Simulation summary

## Al$_6$CoRh$_2$Ru$_3$ (space group Immm, #71), (001) facet, 6.3 Å thick layer
r2SCAN results
surface energy γ: 2.37 J m⁻²

## SnGe$_2$Si$_5$ (space group Pmm2, #25), neutral missing germanium atom (VGe) (site 2 of 2), 32-atom supercell, elemental reference states
LDA results
remark: doubtful: it includes the strain energy of another functional's geometry
formation energy E$_f$: 2.85 eV

## Cu$_2$NaKTe$_2$ (space group P$\bar{3}$m1, #164)
MACE-MPA-0 (machine-learned potential) results
K$_0$: 29 GPa

## B$_5$PAs$_3$Sb (space group R3m, #160), (11$\bar{2}$0) facet, 6.8 Å thick layer
MS-PBEl results
ionisation energy: 5.29 eV

## Sn$_2$In$_7$ (space group P$\bar{3}$1m, #162), neutral missing indium atom (VIn) (next to 6 In and 6 Sn), In-rich limit, 27-atom supercell
MS-PBEl results
remark: doubtful: it includes the strain energy of another functional's geometry
formation energy E$_f$: 0.17 eV

## AgCu2PS4 (space group Pmn21)
r2SCAN results
a-axis lattice constant: 7.632 Å
unit-cell parameter b: 6.268 Å
c lattice constant: 6.176 Å
expt.: a = 7.632, b = 6.292, c = 6.176 Å (single crystal, 293 K, single-crystal X-ray diffraction, on the paper's own axes)

## dipotassium hexafluoronickelate (K$_2$NiF$_6$) (space group Fm$\bar{3}$m, #225)
MS1 results
remark: doubtful: it includes the strain energy of another functional's geometry
enthalpy of formation: -2.31 eV per atom
expt.: formation enthalpy -1963 kJ/mol (at 298 K, by solution calorimetry)

## HgCd$_7$S$_7$Se (space group R3m, #160), neutral selenium on the sulfur site (SeS) (site 6 of 7), 48-atom supercell, elemental reference states
PBEsol results
formation energy E$_f$: 0.18 eV

## Pd2Te3, (10-10) film, about 11 Å thick, with Se for the outermost Te
r2SCAN results
density of states within about 0.2 eV of the Fermi energy: 0.333 states/eV per atom

## TaMoRuCo₂Rh₃ (space group Pm, monoclinic)
HSE06 results
mean atomic volume: 13.2 A^3/atom

## BiFeO$_4$ (space group Cmmm, #65), neutral missing iron atom (VFe), 24-atom supercell, elemental reference states
r2SCAN results
remark: doubtful
formation energy E$_f$: 7.05 eV

## Hf2AsP (space group R-3m), W substituting for Hf, 1 in 32
PBEsol results
density of states within about 0.4 eV of the Fermi energy: 0.392 states/eV per atom